First-principles data

Ge3Si7 [Imm2], +1% uniaxial strain along [010] | sX-LDA | calculated E$_{gap}$: 0.6 eV [expt.: Si0.7Ge0.3 (alloy, amorphous): optical gap 1.5 eV (film, hydrogenated (a-SiGe:H), Tauc plot)]
cubic MgO$_{2}$, under biaxial strain of -2% in the (001) plane | evGW0@PBEsol | calculated E$_{gap}$: 8.0 eV [expt.: MgO2 (Pa-3): optical gap 4.41 eV (nanostructure, UV-Vis absorption)]
Zr2Nb2CN [P2/m], on the lattice of Zr2Mo2CN | HSE | calculated E$_{gap}$: 0.0 eV
TlPF$_{6}$ [R-3m, #166] | QSGW | calculated E$_{gap}$: 10.9 eV
PtCu$_{3}$ [R-3m, #166] | HSE12s | calculated E$_{gap}$: 0.0 eV [expt.: PtCu3 (disordered fcc (A1), Fm-3m): band gap 0 eV (metallic, no gap)]
BaB2GeO6 [R-3] | LDA | calculated E$_{gap}$: 4.1 eV
SnPbSi$_{2}$Te$_{6}$ [P312, #149] | HSEsol | calculated E$_{gap}$: 0.0 eV
AlSCl [P3m1], +1.5% uniaxial strain along [1-100] | HSE06+D3 | calculated E$_{gap}$: 4.9 eV